Calculated properties

We ran DFT-LDA on a Cd_Li center in lithium fluoride [I4/mmm] (+0.5% biaxial strain in the (001) plane, 1/16 doping) and found that its net spin moment of the cell is 0.984 μB and its largest spin moment on one atom is 0.437 μB. We ran HSE06@PBE on strontium sulfite (010) [P21/m] (13.1 Å thick layer) and found that its ionization energy is 6.83 eV. We ran DFT (PBE) on a sheet of Bi2S3 and found that its electron affinity is 4.48 eV. We ran DFT (PBEsol) on InGaSc2O6 [Cm] and found that its hole mass (harmonic mean over directions) is 2.277 m_e. We ran r2SCAN meta-GGA on TiNbSi4 [F222] and found that its density of states within about 0.4 eV of the Fermi level is 0.264 states/eV per atom. When Zn substituting for In in a sheet of InGaSSe (1 in 9) is calculated with DFT (PBEsol) (remark: doubtful), the work function is 5.97 eV. When LaRu2P2 (100) [I4/mmm] (8.1 Å thick layer) is calculated with r2SCAN meta-GGA (remark: doubtful: it includes the strain energy of another functional's geometry), the surface energy is 1.67 J/m². We ran r2SCAN meta-GGA on an atomically thin sheet of Hf2TeSeS2 and found that its electron affinity is 4.91 eV. When Rb2PbSnCl6 [P4/m] is calculated with PET-OMat-S (machine-learned potential), the formation energy is -1.63 eV per atom. When MgCd4SSe4 (100) [Imm2] (8.5 Å thick layer) is calculated with PBE+D3, the electron affinity is 3.93 eV. We ran DFT (PBEsol) on an As_S center in a sheet of gallium(II) sulfide (1 in every 18 substituted) and found that its largest spin moment on one atom is 0.171 μB. When Ga2AlP3 (100) [I-4m2] (3.9 Å thick layer) is calculated with GLLB-SC, the calculated band gap is 3.41 eV. We ran vdW-DF-cx on a (0001) thin film of titanium (thickness ≈ 12 Å, Ta substituted for the outermost Ti) and found that its work function is 5.08 eV. We ran DFT (PBEsol) on a Te_Sb center (site 1 of 5) in Ga4AlSb5 [Cm] (1 in every 15 substituted) and found that its calculated gap between filled and empty levels is 0.000 eV. When η2-AlCu (100) (6.0 Å thick layer) is calculated with r2SCAN meta-GGA, the density of states within about 0.2 eV of the Fermi level is 0.401 states/eV per atom. When nickel disilicide [P-3m1] is calculated with revPBE (remark: doubtful: it includes the strain energy of another functional's geometry), the formation energy is -0.09 eV per atom. Experimentally, NiSi2 (Fm-3m) has a formation enthalpy of -85.8 kJ/mol. When aluminum tantalate (001) [C2/m] (6.2 Å thick layer) is calculated with DFT (PBE), the surface energy is 0.71 J/m². We ran DFT (PBE) on the (110) surface of zinc-blende CdSe [F-43m] (6.5 Å film) and found that its surface energy is 0.30 J/m². When TiGeSi (100) [C2/c] (4.2 Å thick layer) is calculated with DFT (PBEsol), the work function is 4.38 eV. When a (001) film of SiO2 (about 9 Å thick, with S for the outermost O) is calculated with MS2, the electron affinity is 3.96 eV. When BaSrZr2O6 [Fm-3m] is calculated with AM05, the electron effective mass is 0.50 electron masses. When bcc indium (001) (5.7 Å thick layer) is calculated with r2SCAN meta-GGA, the work function is 4.16 eV. Experimentally, In (phase not stated) has a work function of 4.12 eV (polycrystal or average over low-index faces). We ran optB86b-vdW on a Co_Cr center in CrNbS4 [P-6m2] (1 in every 4 substituted) (remark: doubtful: it includes the strain energy of another functional's geometry) and found that its substitution energy is 1.91 eV. When CdMgZn2O4 [Amm2] is calculated with DFT (PBEsol), the formation energy is -1.63 eV per atom. When an atomically thin sheet of LiAuI4 [P21/c] (1L nanosheet) is calculated with r2SCAN+D3(BJ), the ionization energy is 6.36 eV. When PtNiCu2 (010) [Cm] (5.3 Å thick layer) is calculated with DFT (PBEsol), the calculated band gap is 0.00 eV. When an atomically thin sheet of rhombohedral tungsten disulfide (1L nanosheet) is calculated with r2SCAN+rVV10, the ionization energy is 5.96 eV. In experiments on WS2 (R3m), the ionisation energy is 5.74 eV (film, 1 layer). We ran DFT (PBE) on a Bi_Sn center in rocksalt tin selenide (1 in every 16 substituted) and found that its lattice constant a is 6.060 Å, its mean distance from the doped site to its 6 nearest neighbours is 3.023 Å and its change in volume per atom is 0.213 %. When the (10-10) surface of wurtzite InSb [P63mc] (11.9 Å film) is calculated with HSE06 hybrid DFT, the electron affinity is 3.76 eV. When InSb (zincblende, F-43m) is measured, the electron affinity is 4.59 eV (298 K). We ran DFT-LDA on V2RuIrO8 [P2/m] (remark: doubtful) and found that its largest spin moment on one atom is 0.143 μB. When Hf2Ti5N7 [C2/m] is calculated with r2SCAN meta-GGA, the formation energy is -1.92 eV per atom. We ran DFT (PBE) on scandium aluminate (11-20) [R3c] (5.1 Å thick layer) (remark: doubtful: it includes the strain energy of another functional's geometry) and found that its surface energy is 1.42 J/m².